AgLiSrO₂ [P4̄m2]; hybrid DFT (HSE06); theoretical band gap Eg 3.07 eV
Ir₃VCa₂ [P6₃/mmc]; DFT-PBEsol; V/N 17.2 Å^3/atom
NiPd₂Te₄ [C2/m]; MS0; near-Fermi-level density of states (DOS, window half-width ≈ 0.2 eV) 0.525 states/eV per atom
Rh3In4 [R-3m], (0001) surface, 21.7 Å film; DFT-PBEsol; work function φ 4.37 eV
Ti5N2 [P-1], neutral Ti vacancy (site 2 of 3), 28-atom cell, N-rich; DFT-PBEsol; energy of formation 1.89 eV
Au3Al2 [R-3m], neutral Al-on-Au antisite (12-fold site), 35-atom cell; hybrid DFT (HSE06); near-Fermi-level density of states (DOS, window half-width ≈ 0.4 eV) 0.291 states/eV per atom
Sn₃Ge₂ [Imma]; SOGGA; near-Fermi-level density of states (DOS, window half-width ≈ 0.4 eV) 0.138 states/eV per atom
Mo₃W₂S₂Se₈ [Cm], isolated sheet, 2 layers; rVV10 (remark: doubtful); valence band maximum below the vacuum level 5.24 eV
Ba3Zn2P4 [C2/m]; SevenNet-l3i5 (machine-learned potential); Voigt–Reuss–Hill shear modulus 20.40 GPa; Hill-averaged Young's modulus 52.36 GPa; isotropic Poisson ratio (VRH) 0.284; polycrystalline P-wave velocity 3.809 km/s; shear sound speed (polycrystalline) 2.093 km/s; ΘD (elastic) 233.2 K
ScNiAl2 [Cmcm], (001) surface, 10.0 Å film; hybrid DFT (HSE06); near-Fermi-level density of states (DOS, window half-width ≈ 0.2 eV) 0.408 states/eV per atom
Zn₄Au₃PdBa₂ [P4̄m2], neutral gold vacancy (4-fold site), 30-atom cell; DFT-PBEsol; near-Fermi-level density of states (DOS, window half-width ≈ 0.4 eV) 0.470 states/eV per atom
Cu₄Ag(110) slab [I4/mmm], 3.8 Å film; hybrid DFT (HSE06) (remark: doubtful); near-Fermi-level density of states (DOS, window half-width ≈ 0.2 eV) 0.337 states/eV per atom
MnRb₂Se₂ [Ibam]; DFT (r2SCAN) (remark: not the ground state); unit-cell parameter a 7.304 Å; b 13.80 Å; lattice parameter c 6.657 Å; vs expt.: a = 7.352, b = 13.711, c = 6.574 Å (diffraction, on the paper's own axes)
Al₃CoTi₄ [Cm]; vdW-DF-C09; near-Fermi-level density of states (DOS, window half-width ≈ 0.4 eV) 0.974 states/eV per atom
NaGeP(112̄0) slab [P6₃mc], 7.2 Å film; DFT (r2SCAN); theoretical lowest direct band-gap energy E_dir 0.738 eV
SrNi4In2 [I4/mcm], (101) surface, 8.3 Å film; hybrid DFT (HSE06) (remark: doubtful: it includes the strain energy of another functional's geometry); E_surf 1.08 J/m^2